When CaGeTe2 (space group R-3m) is calculated with r²SCAN, the atomic volume is 29.9 Å³ per atom.
We ran r²SCAN on Mg6AuGa2 (space group P-62m, hexagonal) and found that its atomic volume is 19.6 Å³ per atom.
When NaBaCoH6 (space group F-43m, cubic) is calculated with GGA-PBEsol, the atomic volume is 11.7 Å³ per atom.
When MnPSe3 (space group R-3, rhombohedral) is calculated with r²SCAN+rVV10, the atomic volume is 23.4 Å³ per atom.
When Ra2IF3 (space group P-3m1, trigonal) is calculated with r²SCAN, the atomic volume is 25.8 Å³ per atom.
When CsKLiGaF6 (space group P4/nmm, tetragonal) is calculated with r²SCAN, the atomic volume is 14.4 Å³ per atom.
We ran r²SCAN+rVV10 on In(NO3)2F (space group C2/m, monoclinic) and found that its atomic volume is 14.1 Å³ per atom.
When Zr4BSe3 (space group P63/mmc, hexagonal) is calculated with r²SCAN, the atomic volume is 18.9 Å³ per atom.
We ran r²SCAN+rVV10 on LiGaI4 (space group Pc, monoclinic) and found that its atomic volume is 38.0 Å³ per atom.
When BrF3 (space group P212121, orthorhombic) is calculated with r²SCAN+rVV10, the atomic volume is 16.1 Å³ per atom. Experiment gives BrF3 (Cmc21) a volume of 16.07 Å³/atom (diffraction).
We ran r²SCAN on TiFe6Si (space group P4/mmm, tetragonal) and found that its atomic volume is 11.9 Å³ per atom.
When Mg2PdB2 (space group P63/mmc) is calculated with r²SCAN, the atomic volume is 12.3 Å³ per atom.
We ran r²SCAN on Zr5Pb3Se (space group P63/mcm, hexagonal) and found that its atomic volume is 22.4 Å³ per atom.
When Be(N3)Cl (space group P2/c, monoclinic) is calculated with r²SCAN, the atomic volume is 15.3 Å³ per atom.
When Ta2Se3S3 (space group Pm, monoclinic) is calculated with vdW-DF3-opt2, the atomic volume is 19.6 Å³ per atom.
We ran r²SCAN on La3O4Br (space group R-3m, rhombohedral) and found that its atomic volume is 19.7 Å³ per atom.
When Cs2LiYCl6 (space group P-3m1, trigonal) is calculated with r²SCAN+rVV10, the atomic volume is 29.0 Å³ per atom. When Cs2LiYCl6 (Fm-3m) is measured, the volume is 28.82 Å³/atom (diffraction).
When ZrTcAs (space group P-62m, hexagonal) is calculated with r²SCAN, the atomic volume is 16.6 Å³ per atom.
We ran r²SCAN on LaIrS3 (space group Cmcm, orthorhombic) and found that its atomic volume is 19.5 Å³ per atom.
When Tl2Pd5Se6 (space group R-3m, rhombohedral) is calculated with r²SCAN, the atomic volume is 22.4 Å³ per atom.
When Ba3Mg26P6 (space group P4/mmm) is calculated with r²SCAN, the atomic volume is 23.2 Å³ per atom.
When LaSiBi (space group Cmcm) is calculated with r²SCAN+rVV10, the atomic volume is 27.9 Å³ per atom.
We ran r²SCAN+rVV10 on BaMg2Cd4 (space group I4/mmm, tetragonal) and found that its atomic volume is 24.7 Å³ per atom.
When AgGeBSe4 (space group Pc, monoclinic) is calculated with r²SCAN+rVV10, the atomic volume is 22.5 Å³ per atom.
When Ag4TeS7 (space group P1, triclinic) is calculated with r²SCAN, the atomic volume is 23.7 Å³ per atom.
When MgZnSi (space group F-43m, cubic) is calculated with r²SCAN, the atomic volume is 18.6 Å³ per atom.
When Ac2Ni2I (space group P-6m2, hexagonal) is calculated with r²SCAN+rVV10, the atomic volume is 28.0 Å³ per atom.
We ran optB86b-vdW on In2S3 (space group P-3m1, trigonal) and found that its atomic volume is 24.4 Å³ per atom. As measured, In2S3 (R-3c) has a volume of 21.83 Å³/atom (diffraction).
When CaOs3B2 (space group P6/mmm, hexagonal) is calculated with r²SCAN, the atomic volume is 13.3 Å³ per atom.
When Mg3Zn5B (space group P-62m) is calculated with GGA-PBEsol, the atomic volume is 15.2 Å³ per atom.
We ran r²SCAN+rVV10 on AgTeSe (space group P-3m1, trigonal) and found that its atomic volume is 23.5 Å³ per atom.
We ran r²SCAN+rVV10 on NbS2Br2 (space group C2/m, monoclinic) and found that its atomic volume is 24.3 Å³ per atom.